## 8H hexagonal perovskite LiBa₄Ta₃O₁₂
r2SCANh results
ε_inf: 4.15

## orthorhombic cadmium monoantimonide (Pbca)
AM05 results
volume per atom: 28.6 Å³/atom
measured: volume 28.46 Å³/atom (diffraction)

## zircon gadolinium orthovanadate
r2SCAN+D4 results
spin magnetic moment of Gd: 6.88 Bohr magnetons

## tetragonal Zr₂Co (I4/mcm)
r2SCAN+rVV10 results
enthalpy of formation: -0.16 eV/atom
measured: formation enthalpy -79.3 kJ/mol (by direct synthesis calorimetry)

## A-lanthanum sesquioxide
vdW-DF3-opt2 results
compression modulus: 121 GPa
measured: bulk modulus 102 GPa (powder, high-pressure X-ray diffraction)

## orthorhombic K₄Nb₂S₁₁ (Pca2₁)
vdW-DF3-opt2 results
volume per atom: 25.2 Å³/atom
measured: volume 25.87 Å³/atom (293 K, diffraction)

## tetragonal titanium dodecaberyllide (I4/mmm)
vdW-DF2 results
enthalpy of formation: -0.14 eV/atom

## manganese(II) metasilicate clinopyroxene
r2SCAN+U results
enthalpy of formation: -2.71 eV/atom
measured: MnSiO3 (rhodonite, P-1): formation enthalpy -2.7395 eV/atom (298.15 K)

## tetragonal Mn₃Ta₂O₈ (I4₁/a)
PBE+D3 results
remark: D3 may have made this false
spin magnetic moment of Mn: 4.06 Bohr magnetons

## Ag8GeS6 (Pna21)
BLYP results
remark: it relaxed far from the starting structure
unit cell dimension a: 15.706 Å
cell parameter along the b axis: 7.898 Å
lattice parameter c: 11.170 Å
measured: a = 15.149, b = 7.476, c = 10.589 Å (diffraction, on the paper's own axes)

## defect chalcopyrite zinc selenogallate (I4̄)
r2SCAN0 results
unit cell dimension a: 5.558 Å
lattice parameter c: 10.878 Å
measured: a = 5.496, c = 10.99 Å (thiogallate)

## 1T-PtS2 (P-3m1)
HSE06+D3 results
volume per atom: 17.1 Å³/atom
measured: volume 18.26 Å³/atom (diffraction)

## langasite-type strontium tantalum gallium silicate
RPBE results
ε_inf: 3.39

## PtTe (R-3m)
HSE06+D3 results
unit cell dimension a: 3.924 Å
lattice parameter c: 19.203 Å
measured: a = 3.958, c = 19.819 Å (295 K, powder X-ray diffraction)

## BaMnO3 (P63mc)
vdW-DF-cx results
remark: in its own antiferromagnetic order
magnetic moment per atom: 0.00 Bohr magnetons per atom

## cubic strontium boride (Pm3̄m)
rVV10 results
unit cell dimension a: 4.195 Å
measured: a = 4.19 Å (cubic hexaboride)

## hexagonal iron monogermanide (P6/mmm)
r2SCAN+rVV10 results
cohesive energy E_coh: 4.50 eV/atom

## orthorhombic CsSmGeSe₄ (P2₁2₁2₁)
r2SCANh results
enthalpy of formation: -1.41 eV/atom

## NaCl-type barium monoselenide, on the r2SCAN+rVV10 structure
G₀W₀@PBE results
calculated smallest direct gap: 3.64 eV
measured: smallest direct gap 3.66 eV (NaCl structure, 2 K, at X)

## beta-sodium ferrite
BEEF-vdW results
calculated E_gap: 1.79 eV

## tetragonal Cu₃SbSe₄ (I4̄2m)
DFT-HSE06 results
compression modulus: 59 GPa

## Pb2NbO2(SeO3)2Cl (P21)
SCAN results
enthalpy of formation: -1.57 eV/atom

## B3 beryllium selenide
optB86b-vdW results
volume per atom: 17.2 Å³/atom

## monoclinic LiYbW₂O₈ (P2/c)
DFT-PBEsol results
spin magnetic moment of Yb: 0.82 Bohr magnetons

## Ta₄AlC₃ MAX phase
rVV10 results
volume per atom: 13.1 Å³/atom
measured: volume 12.64 Å³/atom (293 K, diffraction)

## orthorhombic TlTaS₃ (Pnma)
SCAN results
unit cell dimension a: 9.323 Å
cell parameter along the b axis: 3.504 Å
lattice parameter c: 14.438 Å
measured: a = 9.228, b = 3.503, c = 14.209 Å (diffraction, on the paper's own axes)

## defect chalcopyrite zinc gallium sulfide (I4̄)
BLYP results
volume per atom: 23.1 Å³/atom

## YAB (YAl3(BO3)4) (R32)
vdW-DF-cx results
sound velocity, longitudinal: 9.30 km s⁻¹
vT: 5.05 km s⁻¹
Debye temperature: 794 K
measured: Debye temperature 820 K (calorimetric, approximate value, from 1.5-25 K data, specific heat)

## perovskite potassium trifluoronickelate
DFT-PBE results
elastic modulus C33: 138 GPa
elastic modulus C44: 33.5 GPa
elastic modulus C66: 33.5 GPa

## CsCl-type CsI (Pm-3m)
r2SCAN0 results
elastic modulus C33: 24.0 GPa
elastic modulus C44: 6.3 GPa
elastic modulus C66: 6.3 GPa
measured: C44 6.3 GPa (293 K)

## xenotime yttrium(III) phosphate, on the r2SCAN structure
HISS results
calculated E_gap: 8.85 eV
measured: optical gap 8.55 eV (powder, 7 K, exciton peak in VUV luminescence excitation spectrum)

## tetragonal anhydrous lithium hydroxide (P4/nmm)
optB88-vdW results
enthalpy of formation: -1.67 eV/atom
measured: formation enthalpy -485 kJ/mol (298 K)